Computed values

When HfZrSnSe6 in R3 is calculated with r²SCAN+rVV10, the computed smallest direct gap is 0.878 eV.

When KLi₂F₃ in Immm, #71 (ε_biax = -0.8% in the (010) plane) is calculated with evGW0@PBEsol, the computed smallest direct gap is 11.76 eV.

Measurements on TeO2 (alpha-TeO2 (paratellurite), P41212) find a smallest direct gap of 3.79 eV (powder, diffuse reflectance spectroscopy). When TeO₂ (tellurium(IV) oxide) in C2, #5 is calculated with DD-r²SCANH, the computed smallest direct gap is 4.450 eV.

When NaAlO₂ (sodium aluminum dioxide) in I-42d, #122 (using the NaGaO₂ cell parameters) is calculated with HISS, the computed smallest direct gap is 6.607 eV.

When SiBr₃ (disilicon hexabromide) in R-3, #148 (at p = 4 GPa) is calculated with GW (G0W0 from HSE06), the computed smallest direct gap is 6.548 eV.

As measured, In0.5Al0.5P (zincblende random alloy, F-43m) has a smallest direct gap of 2.6 eV (film, low-temperature optical absorption). We ran DFT (PBEsol) on InAlP2 in P3m1 (-2.25% uniaxial strain along [0001], other dimensions held) and found that its computed smallest direct gap is 1.553 eV.

Experimentally, In0.75Ga0.25P (P63mc) has a band gap of 1.6 eV (nanostructure, 10 K, photoluminescence assigned to band-to-band emission). We ran hybrid DFT (HSE06) on In₃GaP₄ in Amm2, #38 and found that its computed smallest direct gap is 1.423 eV.

We ran hybrid DFT (HSE06) on In₄LiI₅ in R-3m, #166 and found that its computed smallest direct gap is 1.998 eV and its hole mass (harmonic mean over directions) is 0.309 m_e.

We ran hybrid DFT (HSE06) on CaSn₅Te₆ in C2/m, #12 and found that its computed smallest direct gap is 0.619 eV and its hole mass (harmonic mean over directions) is 0.095 m_e.

We ran DFT (PBEsol) on Fr2CsK3Cl6 in C2/m and found that its computed smallest direct gap is 4.636 eV.

When unstrained ZnS (4H, P63mc) is measured, the band gap is 3.85 eV. We ran DFT (r2SCAN) on 4H-zinc monosulfide (uniaxially strained by -2% along [11-20]) and found that its computed smallest direct gap is 2.682 eV.

In the lab, MgZn2O3 (alloy, P63mc) shows a band gap of 3.99 eV (film, optical transmission). When MgZn₂O₃ in P3m1, #156 (ε_biax = +1.5% in the (0001) plane) is calculated with CAM-B3LYP, the computed smallest direct gap is 6.070 eV.

We ran HISS on Al7P4Sb3 in R3m and found that its computed smallest direct gap is 1.517 eV.

We ran DFT (r2SCAN) on PbO₂ (plumbic oxide) in I4₁/amd, #141 (ε_biax = -1.5% in the (100) plane) and found that its computed smallest direct gap is 0.700 eV.

When NaBaSeF in P4/nmm, #129 is calculated with DFT (PBEsol), the computed smallest direct gap is 2.776 eV.

We ran evGW0@PBEsol on NaGaGeO₄ in I-4, #82 and found that its computed smallest direct gap is 6.428 eV.